Measurements on KMnF3 (Pm-3m) find a shear modulus of 30.96 GPa (cubic perovskite, 298 K, Hill average of single-crystal elastic constants, ultrasonic pulse), a Poisson's ratio of 0.294 (perovskite, single crystal, 298 K, Hill average of single-crystal constants, ultrasonic pulse), a C11 of 114.6 GPa (cubic, single crystal, Brillouin scattering) and a C12 of 40.5 GPa (cubic, single crystal, Brillouin scattering). Calculations on cubic perovskite KMnF<sub>3</sub> (space group Pm-3m, #221) with HSEsol yield an isotropic shear modulus of 32.0 GPa, a polycrystalline elastic modulus E of 83.8 GPa, a Poisson's ratio of a randomly oriented polycrystal of 0.307, a single-crystal elastic constant C11 of 132 GPa, a single-crystal elastic constant C12 of 42.5 GPa and a single-crystal elastic constant C13 of 42.5 GPa.

Calculations on L21 Pd<sub>2</sub>ZrAl with DFT-PBE yield an atomic volume of 17 Å^3/atom.

Experiment gives CsNbB2O6 (Pmn21) a = 7.527, b = 3.988, c = 9.717 Å (diffraction, on the paper's own axes). Calculations on CsNbB2O6 (space group Pmn21) with optB86b-vdW yield a cell length a of 7.592 Å, a cell length b of 3.976 Å and a cell parameter along the c axis of 9.721 Å.

Experiment gives BeAl2O4 (Pnma) a refractive index of 1.74 (chrysoberyl, at 589 nm, birefringent) and a size of the birefringence of 0.009 (chrysoberyl, single crystal, approximate). Calculations on BeAl<sub>2</sub>O<sub>4</sub> (space group Pnma, #62) with RPBE (remark: of the electrons alone, at long wavelengths) yield a refractive index of 1.78 and an optical birefringence of 0.00972.

With DFT-PBE, we obtain for BiMn2O5 (space group Pbam) (remark: in its own antiferromagnetic order) a total magnetic moment per atom of 0.0 μB/atom.

Experimentally, PbBr2 (Pnma) has a formation enthalpy of -278.7 kJ/mol (standard enthalpy quoted from a thermochemical table). Calculations on cotunnite-type PbBr<sub>2</sub> with HSE06+D3 yield a formation energy from the elements of -1.0 eV per atom.

Calculations on NbFeSb (space group F-43m, #216) with rVV10 yield an atomic volume of 18 Å^3/atom.

Experimentally, Ti2InC (P63/mmc) has a = 3.13, c = 14.06 Å (MAX phase). Calculations on Ti<sub>2</sub>InC MAX phase with optB88-vdW yield a cell length a of 3.142 Å and a cell parameter along the c axis of 14.121 Å.

Experimentally, CaS (Fm-3m) has a smallest direct gap of 5.34 eV (NaCl structure, 2 K, at X). Calculations on rock salt CaS (space group Fm-3m, #225) with HSEsol yield a computed minimum direct band gap of 4.17 eV.

Experiment gives OsS2 (Pa-3) a formation enthalpy of -34.9 kcal/mol (298 K). With SCAN, we obtain for pyrite-type OsS<sub>2</sub> (space group Pa-3, #205) a formation energy from the elements of -0.4 eV per atom.

Experimentally, SnO (P4/nmm) has a band gap of 0.7 eV. Calculations on α-SnO with HSEsol yield a computed band gap of 0.3 eV.

In the lab, CsF (Fm-3m) shows a static permittivity of 8.08 (NaCl structure, 300 K). With DFT-PBE, we obtain for rock-salt CsF (space group Fm-3m) a low-frequency dielectric constant of 11.

Calculations on ZrIr (space group Pm-3m) with vdW-DF3-opt2 yield a total magnetic moment per atom of 0.0 μB/atom.

When HgF2 (Fm-3m) is measured, a = 5.54 Å (fluorite type). Calculations on fluorite-type HgF<sub>2</sub> with B3LYP yield a cell length a of 5.620 Å.

With revPBE+D3, we obtain for inverse spinel CuFe2O4 (space group Imma) (remark: D3 may have made this false) an atomic volume of 10 Å^3/atom.

In experiments on PbCO3 (Pnma), the formation enthalpy is -699.6 kJ/mol (orthorhombic, 298 K). Calculations on aragonite-type PbCO<sub>3</sub> with vdW-DF-cx yield a formation energy from the elements of -1.4 eV per atom.

In the lab, RbCl (Fm-3m) shows a C44 of 4.71 GPa (single crystal, 259 K). With BEEF-vdW, we obtain for rock salt RbCl a single-crystal elastic constant C33 of 32.6 GPa, a single-crystal elastic constant C44 of 5.0 GPa and a single-crystal elastic constant C66 of 5.0 GPa.

Calculations on Ba<sub>2</sub>V<sub>2</sub>Te<sub>2</sub>O<sub>11</sub> (space group P2<sub>1</sub>/m, #11) with DFT-PBE yield a formation energy from the elements of -2.2 eV per atom.

With DFT-PBEsol, we obtain for Re<sub>4</sub>Si<sub>7</sub> (space group Cm, #8) a formation energy from the elements of -0.5 eV per atom.

When Pb4V2O4(Se2O5)(SeO3)4 (Fdd2) is measured, a = 12.215, b = 25.029 Å (single crystal, 296 K, single-crystal X-ray diffraction, on the paper's own axes). Calculations on Pb<sub>4</sub>V<sub>2</sub>O<sub>4</sub>(Se<sub>2</sub>O<sub>5</sub>)(SeO<sub>3</sub>)<sub>4</sub> (space group Fdd2, #43) with DFT-PBE yield a cell length a of 12.357 Å, a cell length b of 26.095 Å and a cell parameter along the c axis of 13.603 Å.

In the lab, MgMoO4 (C2/m) shows a static permittivity of 7 (polycrystal, microwave measurement). With RPBE, we obtain for wolframite-type MgMoO<sub>4</sub> a low-frequency dielectric constant of 17.

Calculations on FeOCl (space group Pmmn, #59) with r2SCAN0 yield a computed minimum direct band gap of 4.73 eV.

Experimentally, LiN3 (C2/m) has a bulk modulus of 19.1 GPa (equation of state). Calculations on LiN<sub>3</sub> (space group C2/m, #12) with SCAN yield a bulk modulus of 41 GPa.

As measured, MoO2 (P21/c) has a formation enthalpy of -589 kJ/mol (monoclinic). Calculations on monoclinic MoO<sub>2</sub> (space group P2<sub>1</sub>/c, #14) with RPBE yield a formation energy from the elements of -1.7 eV per atom.

Experimentally, SrAl2O4 (P21) has a = 8.447, b = 8.816, c = 5.163 Å (diffraction, on the paper's own axes). With DFT-PBEsol, we obtain for alpha-SrAl<sub>2</sub>O<sub>4</sub> a cell length a of 5.167 Å, a cell length b of 8.799 Å and a cell parameter along the c axis of 8.426 Å.

Measurements on BaI2 (Pnma) find a volume of 42.18 Å³/atom (diffraction). Calculations on orthorhombic BaI2 (space group Pnma) with revTPSS yield an atomic volume of 42 Å^3/atom.

When K2Si2O5 (Cc) is measured, the volume is 15.15 Å³/atom (150 K, diffraction). Calculations on K2Si2O5 (space group Cc) with r2SCAN0 yield an atomic volume of 15 Å^3/atom.

In experiments on PtSb2 (Pa-3), a = 6.44 Å. Calculations on pyrite-type PtSb<sub>2</sub> with PBE0 yield a cell length a of 6.461 Å.

With vdW-DF2, we obtain for NbSe3 (space group P21/m) a formation energy from the elements of -0.6 eV per atom.

With PBE+D3, we obtain for 1T-TiTe2 (space group P-3m1) a total magnetic moment per atom of 0.0 μB/atom.

As measured, Mn3O4 (I41/amd) has a cohesive energy of 3226.6 kJ/mol (298 K). Calculations on α-Mn<sub>3</sub>O<sub>4</sub> (structure optimized with r2SCAN+U) with RPA yield an atomisation energy per atom of 4.51 eV per atom.

In experiments on Sc5Si3 (P63/mcm), the formation enthalpy is -719.1 kJ/mol, or -0.9316 eV/atom (solute-solvent drop calorimetry at 1473 K). Calculations on Sc<sub>5</sub>Si<sub>3</sub> (space group P6<sub>3</sub>/mcm, #193) with optB86b-vdW yield a formation energy from the elements of -0.8 eV per atom.